Calculated properties

Crystal & Space group & Case & Method & Remark & ω_max(Γ) [1/cm] & measured \\
\hline
cubic BAs & F-43m & - & DFT (PBE) & without LO-TO splitting & 680 & highest zone-centre phonon = 697.7 cm⁻¹ (zinc blende, single crystal, Raman spectroscopy) \\
2H delafossite cuprous aluminate & - & - & DFT (PBEsol) & without LO-TO splitting & 834 & CuAlO2 (rhombohedral delafossite, R-3m): highest zone-centre phonon = 767.2 cm⁻¹ (Raman spectroscopy) \\
cubic perovskite PTO & - & at a pressure of 16 GPa & DFT (PBEsol) & without LO-TO splitting & 591 & PbTiO3 (tetragonal, P4mm) at ambient pressure: highest zone-centre phonon = 794 cm⁻¹ (single crystal, A1(LO3) mode, Raman) \\
sinoite (disilicon dinitride oxide) & - & uniaxially strained by -1.2% along [100] & DFT-LDA & without LO-TO splitting & 1094 & - \\
Pb2ZrTiO6 & P4mm & -2.4% biaxial strain in the (001) plane & DFT (PBEsol) & without LO-TO splitting & 803 & - \\
HgZnSeTe & No. 160 & - & DFT (PBE) & without LO-TO splitting & 193 & - \\
B2 NiAl & Pm-3m & - & EAM (force field) & without LO-TO splitting & 273 & - \\
cubic perovskite cesium calcium chloride & No. 221 & under biaxial strain of +3% in the (110) plane & DFT-LDA & without LO-TO splitting & 299 & - \\
β-indium monoselenide & No. 194 & under biaxial strain of -3% in the (0001) plane & PBE+D3 & without LO-TO splitting & 233 & unstrained InSe (P63/mmc): highest zone-centre phonon = 227 cm⁻¹ (micro-Raman at room temperature) \\
CrB-type calcium monosilicide & - & - & r2SCAN meta-GGA & without LO-TO splitting & 379 & CaSi (Cmcm): highest zone-centre phonon = 355.9 cm⁻¹ (film, micro-Raman at room temperature) \\
HgIn2Se4 & I-4 & +1.5% biaxial strain in the (001) plane, other dimensions held & DFT (PBE) & without LO-TO splitting & 194 & - \\
Zr5NbN6 & No. 164 & - & MACE-MPA-0 (machine-learned potential) & without LO-TO splitting & 479 & - \\
bismuth antimonate & No. 65 & at a pressure of 4 GPa & DFT (PBE) & without LO-TO splitting & 681 & BiSbO4 (C2/c) at ambient pressure: highest zone-centre phonon = 783 cm⁻¹ (powder, Raman) \\
SrGaGeH & No. 156 & under biaxial strain of +1% in the (10-10) plane & r2SCAN meta-GGA & without LO-TO splitting & 1176 & - \\
TiTaO4 & No. 115 & - & SevenNet-l3i5 (machine-learned potential) & without LO-TO splitting & 625 & - \\
BC2N & Pmm2 & +3% uniaxial strain along [010] & DFT (PBE) & without LO-TO splitting & 1219 & - \\